Calculated properties

Cl3In in C2/m, #12 by PBEsol → energy of formation -1.2 eV/atom; vs measured: formation enthalpy = -128.4 kcal/mol (298 K)
Ga4Se7Sn in Pc, #7 by HSEsol → energy of formation -0.7 eV/atom
carobbiite (FK) by r2SCAN0 → lattice constant a 5.297 Å; vs measured: a = 5.33 Å (sodium chloride structure, 298 K)
Co3Nb in P63mc, #186 by BLYP → spin moment of Nb 0.25 μB, spin moment of Co 1.40 μB
BiClCu3O8Se2 francisite by revPBE (remark: of the electrons alone, at long wavelengths) → refractive index 2.48, birefringence 0.632
Ba2BiInS5 in Cmc21, #36, r2SCAN+rVV10 optimized structure by G0W0 from HSE06 → theoretical least direct gap 3.24 eV
polydymite (Ni3S4) by r2SCAN0 → volume 16 Å³/atom; vs measured: volume = 15.10 Å³/atom (diffraction)
tetragonal F2HK by r²SCAN (remark: the highest of several in any direction) → LO phonon at Γ 1697 cm⁻¹
PrB6 in Pm-3m by BLYP → energy of formation -0.5 eV/atom
alpha-O6SrTa2, based on the r2SCAN crystal structure by DD-r2SCANH with spin-orbit coupling → theoretical band gap 5.7 eV; vs measured: band gap = 4.4 eV (powder, diffuse-reflection absorption spectroscopy)
K4Si23 in Pm-3n, #223 by PBE → lattice constant a 10.348 Å; vs measured: a = 10.3 Å (diffraction)
ordered In0.5Al0.5P in I-42d, #122, based on the r2SCAN crystal structure by LC-ωPBE → theoretical least direct gap 6.63 eV; vs measured: In0.5Al0.5P (alloy, F-43m): smallest direct gap = 2.69 eV (film, 5 K)
Ca2Mg5Si8O22(OH)2 in C2/m by PBE → volume 12 Å³/atom; vs measured: volume = 11.03 Å³/atom (diffraction)
F3In in R-3c, #167 by PBEsol → theoretical band gap 4.2 eV; vs measured: band gap = 8.2 eV
AlV4S8 in F-43m by r2SCAN+rVV10 → lattice constant a 9.656 Å; vs measured: a = 9.688 Å (single crystal, single-crystal X-ray diffraction)
B10Ba2O17 in P-1, #2 by rVV10 → volume 11 Å³/atom; vs measured: volume = 10.64 Å³/atom (296 K, diffraction)
3C-CSi, based on the r2SCAN crystal structure by r2SCAN with independent particles and r2SCAN's gap, where absorption reaches 1 per μm (remark: by direct transitions alone, 3.33 eV above the indirect gap) → theoretical optical gap 5.05 eV; vs measured: band gap = 2.23 eV (3C, 300 K)
Zn2P2S6 in C2/m by LAK → volume 21 Å³/atom
beta-GaN by r2SCAN+D3 → theoretical band gap 2.2 eV; vs measured: band gap = 3.3 eV (zincblende, 0 K, direct)
CuNb2Se12Tl3 in P21/c, #14 by revTPSS → energy of formation -0.5 eV/atom
CdGeP2 chalcopyrite by B3LYP (remark: of the electrons alone, at long wavelengths) → refractive index 3.22, birefringence 0.0302; vs measured: refractive index = 3.15 (chalcopyrite, at 10600 nm), size of the birefringence = 0.0135 (at 2100 nm, optically positive, prism)
tetragonal InSe2Tl by r²SCAN → theoretical least direct gap 1.05 eV; vs measured: smallest direct gap = 1.36 eV (TlSe type, single crystal, forbidden direct transition, extrapolated to zero pressure, optical absorption)
rutile SnO2 in P42/mnm by revPBE+D3 (remark: of the electrons alone, at long wavelengths) → refractive index 2.16, birefringence 0.0719; vs measured: refractive index = 2.029 (cassiterite, single crystal, at 589 nm, mean of the principal indices), size of the birefringence = 0.096 (cassiterite (tetragonal))
CdI2-type GeI2 in P-3m1 by HSE06 → lattice constant c 7.704 Å; vs measured: c = 6.833 Å (CdI2 type)